formula  symmetry  system  functional  remark  volume [Å^3/atom]  expt.
Rh2CaGe2  I4/mmm  -  r2SCAN  -  17.9  -
Pd8Si3Ge  I4mm  -  PBEsol  -  14.5  -
HfNbRh6  P4/mmm  -  BLYP  -  15.8  -
L12 AuPd3  -  -  LAK  -  17.0  -
CuAu2  I4/mmm  -  LDA  -  15.0  -
InYCO  R-3m  -  LDA  -  15.0  -
PtLaGe3  I4mm  -  MACE-MPA-0 (machine-learned potential)  -  20.7  -
Cu2Pd  C2/m  at 8 GPa  EAM (force field)  -  12.2  -
SrAgSi  P63/mmc  -  WC  -  24.5  -
Ga2AlInP3As  Pm  -  AM05  -  22.5  -
Bi3InAlGa3Sb2  P1  -  PBEsol  -  31.6  -
AlLaO3  Imma  -  HSE06  -  10.8  AlLaO3 (Pm-3m): volume 11.08 Å³/atom (diffraction)
Ag4Ge2S2Te3Se  P1  -  HISS  -  27.0  -
LaCsS2  R-3m  -  PBEsol+U  -  31.5  -
Heusler InNi2Ti  -  -  HSE06  -  13.9  -
TaMo5  Cmmm  -1% biaxial strain in the (001) plane  EAM (force field)  -  15.8  -
Ru7Cu  Fm-3m  -  GFN1-xTB (tight binding)  -  14.1  -
W3V  Cmmm  -  HSE06  -  15.2  -
SnHgSr  P63mc  -2% uniaxial strain along [0001]  rev-vdW-DF2  -  29.6  -
Co4Lu3YC4  I-42m  -  HSE06  doubtful  15.1  -
Rb2PdSeS  C2/m  -  r2SCAN  -  28.0  -
Al4NiLaGe2  R-3m  +2% biaxial strain in the (0001) plane  PBEsol  -  19.7  -
In3NPSb  P1  -  r2SCAN  -  24.4  -
Zn3HgTe4  R3m  -  r2SCAN+rVV10  -  29.7  -